HgZnPb2As4 in I-4 by PET-OMat-S (machine-learned potential) (remark: without LO-TO splitting) -> highest phonon wavenumber at q = 0 (without LO–TO splitting) 203 1/cm
CaCo2P2 in I4/mmm by HSE06 hybrid DFT -> magnetic moment 0.3 μ_B/atom
CoNi2Ga in P4/mmm, -1% uniaxial strain along [001] by HSE06 hybrid DFT (remark: doubtful; without LO-TO splitting) -> highest phonon wavenumber at q = 0 (without LO–TO splitting) 276 1/cm
CuAgCoBr4 in I-4, +3% uniaxial strain along [110] by PBE0 (remark: without LO-TO splitting) -> highest phonon wavenumber at q = 0 (without LO–TO splitting) 234 1/cm
Zr2P2O in C2/m by DFT (PBEsol) (remark: without LO-TO splitting) -> highest phonon wavenumber at q = 0 (without LO–TO splitting) 600 1/cm
BeTe in F-43m by AFQMC -> bulk modulus 60 GPa [measured: bulk modulus = 66.8 GPa]
Mg2CdHgZn2Te6 in P2, +1.2% biaxial strain in the (001) plane by HSE06 hybrid DFT -> lattice constant a 4.604 Å, b-axis lattice constant 10.31 Å, lattice parameter c 7.451 Å, D_calc 5.907 g cm⁻³, mean nearest-neighbour distance 2.774 Å, smallest first-neighbour distance of magnesium 2.815 Å
Cs2ZnSiTe4 in I-42m by r2SCAN meta-GGA -> volume 37 Å³/atom
HfTi2SiC4 in P3m1, +1.6% biaxial strain in the (0001) plane, other dimensions held by r2SCAN meta-GGA (remark: doubtful) -> static dielectric constant κ 23
LiO2Cl in Cmcm, at 2 GPa by DFT-LDA (remark: without LO-TO splitting) -> highest phonon wavenumber at q = 0 (without LO–TO splitting) 824 1/cm
ScAgCd2 in Fm-3m by DFT-LDA -> elastic stiffness c44 69.52 GPa, Poisson's ratio (Voigt–Reuss–Hill average) 0.356
L12 titanium trialuminide in Pm-3m by DFT-LDA -> lowest zone-center optical phonon frequency (negative if imaginary) 266.9 1/cm
lanthanum fluoride sulfide in R-3m by r2SCAN meta-GGA -> E_f -3.4 eV/atom
SrAcGaO4 in I4mm, on the lattice of SrAcAlO4 by HLE16 -> calculated electronic band gap 4.7 eV
TaRuIrCu in Pmmm by r2SCAN meta-GGA -> volume 14 Å³/atom
BaSr3Mg2Sb2As2 in Cm by HSE06 hybrid DFT -> v_L (polycrystal) 3.983 km/s, aggregate shear-wave velocity V_S 2.315 km/s, Debye temperature from elastic wave velocities 239.5 K
MnNi2Ga in P4/mmm, on the lattice of MnIr2Ga by r2SCAN meta-GGA (remark: without LO-TO splitting) -> highest phonon wavenumber at q = 0 (without LO–TO splitting) 211 1/cm
TiCoAgCu in P4mm, at 8 GPa by DFT (PBEsol) -> volume 13 Å³/atom
barium aluminum sulfide in I422 by DFT (PBEsol) -> static dielectric constant κ 9
Hf4CO in P2/m by DFT (PBEsol) -> density of states within about 0.2 eV of the Fermi energy 0.798 states/eV per atom, VRH shear modulus G 87.73 GPa, Hill-averaged Young's modulus 224.7 GPa, Poisson's ratio (Voigt–Reuss–Hill average) 0.281, v_L (polycrystal) 4.658 km/s, aggregate shear-wave velocity V_S 2.573 km/s
LuMo5 in P4/mmm, +0.5% uniaxial strain along [100] by HSE06 hybrid DFT -> density of states within about 0.2 eV of the Fermi energy 0.622 states/eV per atom, strain energy 0.399 meV atom⁻¹, uniaxial normal stress (compression negative) 1.569 GPa
BaZnOSe in P63mc, on the lattice of BaZnOS by r2SCAN meta-GGA -> lowest zone-center optical phonon frequency (negative if imaginary) 55.16 1/cm, ε_∞ (isotropic average) 5.013, directionally averaged long-wavelength refractive index 2.239, optical anisotropy Δn (n_e − n_o) -0.238
Pt2Ag5 in C2/m by EAM (force field) -> lowest zone-center optical phonon frequency (negative if imaginary) 78.56 1/cm
magnesium thioaluminate in P-42m by HSE06 hybrid DFT -> volume 22 Å³/atom [measured: MgAl2S4 (Pnma): volume = 19.10 Å³/atom (diffraction)]
Ga2Al3Sb3As2 in Imm2 by r2SCAN meta-GGA -> volume 26 Å³/atom
LaPt3Ga4 in P4/mmm by DFT (PBEsol) -> D_calc 11.19 g cm⁻³, mean nearest-neighbour distance 2.627 Å, lattice constant a 4.216 Å, lattice parameter c 8.378 Å, mean bond length between the La site and its 16 nearest neighbours 3.362 Å
MgHg2ZnTe4 in P-4m2 by r2SCAN meta-GGA -> lowest zone-center optical phonon frequency (negative if imaginary) 22.91 1/cm
MgGeAs2O8 in C2/m by DFT (PBEsol) -> effective mass of electrons 0.37 mₑ
RbHgBiCl6 in P312 by r2SCAN meta-GGA -> E_f -1.3 eV/atom
rhombohedral lanthanum orthoferrite by AM05 -> density of states within about 0.2 eV of the Fermi energy 0.605 states/eV per atom, degree of spin polarisation around E_F -48.57 %, maximum atom-resolved spin moment 3.181 μB [measured: LaFeO3 (Pnma): ordered moment = 4.6 μB (for Fe)]
CsLiGeF6 in P312 by r2SCAN meta-GGA -> volume 17 Å³/atom
CuGa3P2Te2 in P-4m2 by DFT (PBEsol) -> volume 23 Å³/atom